First-principles data

We ran r2SCAN on Mg3NiO4 (space group R-3m) and found that its ΔE$_{f}$ is -2.52 eV atom⁻¹. We ran HSE06 on GeSe$_{2}$O$_{6}$ (space group #14) and found that its lattice thermal conductivity along the most conductive direction at 300 K from the Boltzmann transport equation with HSE06 is 13.20 W/m·K. When the (013) surface of Y2Ni2Ga (space group Immm) (no spin) is calculated with r2SCAN, the γ$_{surf}$ is 1.39 J/m². When a HgTeSe$_{2}$(001) slab (space group #4) is calculated with r2SCAN+rVV10, the γ$_{surf}$ is 0.20 J/m². When SnCu$_{2}$Gd$_{2}$ (space group #65) is calculated with r2SCAN (remark: the magnetic order is undecided), the maximum atomic magnetic moment μ$_{max}$ is 7.17 μB, the magnetic polarization J is 0.00 T, the abs((N_↑ − N_↓)/(N_↑ + N_↓)) at E$_{F}$ is 0.00 % and the magnetic energy difference ΔE = E$_{other}$ − E$_{FM}$ (lowest-energy other order) is -4 meV per magnetic atom. We ran r2SCAN on TlPd$_{6}$Mg (space group #225) and found that its avg. imaginary dielectric constant from band-to-band transitions (800–2500 nm) is 41.7, its average 700–1350 nm optical absorption per particle volume for a small spherical nanoparticle in water is 5.4 μm² per μm³ and its average 400–700 nm optical absorption per particle volume for a small spherical nanoparticle in water is 17.9 μm² per μm³. When Bi$_{2}$LaCs$_{3}$O$_{6}$ (space group #164) is calculated with r2SCAN+rVV10, the ΔE$_{f}$ is -2.01 eV atom⁻¹. When V$_{2}$Tb$_{2}$O$_{7}$ (space group #227) is calculated with r2SCAN, the bulk elastic modulus is 214 GPa. When dugganite-type V$_{2}$Zn$_{3}$Pb$_{3}$TeO$_{14}$ is calculated with Meep, on r2SCAN+rVV10 with the gap of HSE06, the polarization extinction ratio (PER) of the wire grid at 248 nm is 10.9 dB and the transmission of the wire grid at 248 nm is 67 %. We ran PBEsol on CdAg$_{2}$GeS$_{4}$ (space group #33) (temperature: 300) and found that its κ$_{lat}$,c (300 K, BTE, PBEsol) is 0.77 W/m·K. When InZn$_{2}$Ca$_{6}$ (space group #71) is calculated with r2SCAN+rVV10, for the best-conducting or the mean polarisation (remark: above a zero of ε1 at 0.57 eV that is too damped to count), the energy of the lowest-lying plasmon mode for the most conducting or the mean polarization is 10.19 eV. We ran r2SCANh, of the electrons alone, at long wavelengths on MgCd3Te4 (space group Amm2) and found that its birefringence δ is 0.008 and its refraction index is 2.528. When ZnH$_{3}$CPO$_{4}$ (space group #148) is calculated with r2SCAN, the G-modulus is 25 GPa and the elastic modulus is 60 GPa. When VK$_{3}$O$_{4}$ (space group #121) is calculated with r2SCAN+rVV10, the average volume per atom is 18.1 Å^3/atom. In the lab, it shows a volume of 17.82 Å³/atom (diffraction). When ScV3O9 (space group P21/m) (temperature: 300) is calculated with HSE06, the HSE06 lattice thermal conductivity κ$_{lat}$ in the c direction at 300 K from the phonon Boltzmann equation is 3.87 W/m·K. When Mg$_{3}$AgSe$_{4}$ (space group #221) is calculated with r2SCAN+rVV10, the ΔE$_{f}$ is -1.12 eV atom⁻¹. We ran r2SCAN on MnMgTe$_{2}$ (space group #115) (gap: HSE06, wavelength: 589, thickness: 200) and found that its calculated E$_{P}$ at the smallest direct gap is 0.01 eV. We ran HSE06 on stannite Cu2HgGeTe4 (space group I-42m) and found that its average volume per atom is 28.8 Å^3/atom. When Sc5Al4 (space group P63/mcm) is calculated with PBEsol, the bulk elastic modulus is 74 GPa. We ran r2SCAN on Al$_{2}$Hf$_{4}$CN (space group #164) and found that its calculated bandgap is 0.00 eV. When Au$_{2}$S (space group #224) is calculated with r2SCAN, the ρ$_{calc}$ is 9.62 g/cm³, the formation energy with respect to competing phases is -28 meV/atom and the cohesive energy per atom is 3.38 eV atom⁻¹. In the lab, Au2S (Pn-3m) shows a density of 11 g/cm³ (cubic, 298 K). When an InKTe$_{2}$(110) slab (space group #140) is calculated with r2SCAN+rVV10, the γ$_{surf}$ is 0.31 J/m². When Sc$_{2}$Se$_{3}$O$_{10}$ (space group #14) (gap: own, wavelength: 266, thickness: 500) is calculated with r2SCAN with independent particles and r2SCANh's gap, at 266 nm, the refractive index at 266 nm (for photon energies below the direct gap) is 2.04 and the refractive-index anisotropy Δn at 266 nm (when below the direct energy gap) is 0.226. When an ordered In$_{0.5}$Ga$_{0.5}$Bi(110) slab (space group #122) is calculated with PBEsol, the work function φ is 4.11 eV. We ran HSE06 on ordered Hf$_{0.75}$Ti$_{0.25}$O$_{2}$ (space group #121) and found that its highest zone-centre vibrational wavenumber from HSE06, excluding the LO shift is 768 cm-1, its HSE06 Raman efficiency of the most intense line above 50 cm⁻¹ is 192.0 10⁻⁹ per cm and steradian, its HSE06-calculated total Raman efficiency S$_{tot}$ for shifts above 50 cm⁻¹ without LO lines is 778.3 10⁻⁹ per cm and steradian and its area of the most intense Raman band as a percentage of the total spectral area (HSE06) is 25 %. When Y2GaAs (space group Cmcm) is calculated with r2SCAN, the 300 K resistivity of 8-nm-wide square nanowires from r2SCAN, corrected for spin-orbit interaction where applicable is 49.2 μΩ-cm, the Drude relaxation time at 300 K (r2SCAN, with any spin-orbit correction) is 16.4 fs, the r2SCAN Ziman electron-phonon resistivity at 77 K, SOC-corrected where applicable is 6.23 μΩ-cm, the r2SCAN plasma energy including any spin-orbit correction is 2.77 eV, the temperature coefficient of the phonon-limited resistivity at 300 K (r2SCAN, with any spin-orbit correction) is 0.359 % per K and the ratio of worst-direction to best-direction resistivity in r2SCAN, after any SOC correction is 6.63. We ran r2SCAN on orthorhombic Pt$_{3}$Si and found that its ρ$_{calc}$ is 17.17 g/cm³, its formation energy with respect to competing phases is 72 meV/atom, its cohesive energy per atom is 5.96 eV atom⁻¹ and its DOS(E$_{F}$) is 0.23 per eV per atom. In experiments on it, the density is 17.19 g/cm³ (β, CFe3 type). When Al$_{2}$Cu$_{2}$Te$_{3}$S (space group #5) is calculated with AMSET without the carriers' screening of phonons (r2SCAN's bands fitted to HSE06's, with spin-orbit coupling), the S (AMSET, n$_{e}$ = 10¹⁹ cm⁻³, T = 900 K) is -302 uV/K, the intrinsic electron–polar-phonon scattering rate at 900 K is 63.2 per ps and the Fröhlich scattering fraction for electrons in the impurity-free crystal at 900 K is 94 %. We ran r2SCAN on a B$_{8}$O(010) slab (space group #8) and found that its ionisation energy is 4.75 eV. We ran full matrix elements in PBEsol, on HSE06's bands on Ca2PI (space group R-3m) (remark: not converged) and found that its electron mobility μ$_{e}$ (full matrix elements) is 57 cm²/(V s). When FeSc$_{6}$Sb$_{2}$ (space group #189) is calculated with r2SCAN, for the best-conducting or the mean polarisation (remark: above a zero of ε1 at 0.47 eV that is too damped to count), the energy of the lowest-lying plasmon mode for the most conducting or the mean polarization is 14.86 eV. We ran r2SCAN on Co$_{2}$ZnS$_{4}$ (space group #227) and found that its calculated bandgap is 0.99 eV.